Calculated properties

When orthorhombic tridymite (SiO2) [C2221, orthorhombic] ([010] axis strained uniaxially by -1.5%) is calculated with DFT-PBE, the average volume per atom is 15 Å3/atom. Experiment gives unstrained SiO2 (C2221) a volume of 15.08 Å³/atom (diffraction).

When Al6 S1 Se3 Te2 [Cm, monoclinic] is calculated with PBE+D3, the harmonic average of the effective mass of holes over crystal directions is 0.500 m0.

We ran DFT-PBEsol on a sheet of Mo1 S4 Zr1 and found that its ΔHf is -1.1 eV atom⁻¹.

We ran DFT-PBEsol on a sheet of Mo1 S2 (+3% uniaxial strain along the shortest lattice vector, other dimensions fixed) (remark: without LO-TO splitting) and found that its highest-frequency Γ mode without LO–TO splitting is 465 1/cm.

When Nb1 O6 Pb1 Sr2 [P4/mmm, tetragonal] is calculated with MACE-MPA-0 (machine-learned potential), the compression modulus is 114 GPa.

When Al6 Co1 Ru3 [P3m1, trigonal] is calculated with SevenNet-l3i5 (machine-learned potential), the average volume per atom is 15 Å3/atom.

We ran DFT-PBE on C5 Nb3 Ti1 W1 [R3m, rhombohedral] and found that its average volume per atom is 11 Å3/atom.

When AlCu [P4/mmm] (+2.25% biaxial strain in the (001) plane, other dimensions held) is calculated with DFT-PBEsol (remark: without LO-TO splitting), the highest-frequency Γ mode without LO–TO splitting is 236 1/cm.

We ran DFT-PBEsol on Al1 Cd1 In1 O4 [R3m, rhombohedral] ([11-20] axis strained uniaxially by +1%) (remark: doubtful: the differences between the cells may be largely numerical noise or rounding) and found that its effective mass of electrons is 0.22 m0.

We ran DFT-PBE on Cu2NiSn [Amm2] (remark: doubtful: it includes the strain energy of another functional's geometry) and found that its ΔHf is 0.0 eV atom⁻¹. In the lab, Cu2NiSn (alloy, Fm-3m) shows a formation enthalpy of -56.39 kJ/mol (298 K, tin solution drop calorimetry).

When a sheet of MoTe2 (+1.5% biaxial strain in its plane) is calculated with DFT (r2SCAN), the ΔE vs. the undeformed cell is 6.120 meV per atom and the mean normal membrane stress (tension positive) is 1.714 N/m.

We ran PET-OMat-S (machine-learned potential) on Al2 B1 In1 N4 [P3m1, trigonal] and found that its average volume per atom is 11 Å3/atom.